First-principles data

## MgCr2O4 in Fd-3m
r2SCAN+U results
bulk modulus: 187 GPa
measured: bulk modulus 182.5 GPa (normal spinel, literature compression study)

## MgZr6N in P-1
r²SCAN results
colour CIELAB (L*): 78
colour CIELAB (a*): 0.00
colour CIELAB (b*): 3
colour CIELAB (C*): 3